With DFT-r2SCAN, we obtain for CdCuK<sub>2</sub>F<sub>6</sub> (P4/mmm, no. 123) a volume per atom of 14.9 Å3/atom.
With r2SCAN+rVV10, we obtain for C7H13InO2 (P-1) a volume per atom of 9.3 Å3/atom. In experiments on it, the volume is 10.41 Å³/atom (293 K, diffraction).
Calculations on OsOF4 (P212121) with r2SCAN+rVV10 yield a volume per atom of 13.3 Å3/atom.
Calculations on NpRb<sub>2</sub>Cs<sub>3</sub>S<sub>6</sub> (C2/m, no. 12) with r2SCAN+rVV10 yield a volume per atom of 33.7 Å3/atom.
Calculations on La2Ni3IrSi4 (P4mm) with DFT-r2SCAN yield a volume per atom of 16.6 Å3/atom.
With DFT-r2SCAN, we obtain for LaGeSi (I-4m2, no. 119) a volume per atom of 23.0 Å3/atom.
With r2SCAN+rVV10, we obtain for PdPbCsCl<sub>6</sub> (C2, no. 5) a volume per atom of 32.5 Å3/atom.
Calculations on Ru<sub>4</sub>Ti<sub>3</sub>Sc (Pmmm, no. 47) with DFT-r2SCAN yield a volume per atom of 14.8 Å3/atom.
Calculations on PdCa<sub>2</sub>SrBa (P4/mmm, no. 123) with DFT-r2SCAN yield a volume per atom of 42.4 Å3/atom.
With DFT-r2SCAN, we obtain for Ru2RhPt (P4mm) a volume per atom of 14.0 Å3/atom.
Calculations on Ga<sub>2</sub>PdHf<sub>6</sub> (P-62m, no. 189) with DFT-r2SCAN yield a volume per atom of 19.8 Å3/atom.
Calculations on InIrCa (P-62m, no. 189) with DFT-r2SCAN yield a volume per atom of 21.6 Å3/atom.